First-principles data

Compound & Symmetry & experimental value & Theory & Result \\
\hline
RhSe$_{2}$ & Pnnm & - & DFT-r2SCAN & imaginary part of the dielectric constant due to interband transitions at 0.5 eV 34; imaginary part of the dielectric constant due to interband transitions at 0.75 eV 28; imaginary part of the dielectric constant due to interband transitions at 1 eV 14; imaginary part of the dielectric constant due to interband transitions at 1.25 eV 6.9; imaginary part of the dielectric constant due to interband transitions at 1.5 eV 6.7; imaginary part of the dielectric constant due to interband transitions at 2 eV 12 \\
Sr$_{2}$Mg(BO$_{3}$)$_{2}$ & C2/m & optical gap 7.21 eV (single crystal, UV cut-off edge in transmission) & GW (G₀W₀@r2SCAN) & calculated minimum direct band gap 7.88 eV; quasiparticle renormalization factor Z at the VBM 0.80; renormalisation factor Z at the conduction-band minimum 0.86; calculated E$_{g}$ (with SOC) 7.88 eV; calculated lowest direct energy gap with spin–orbit effects 7.88 eV \\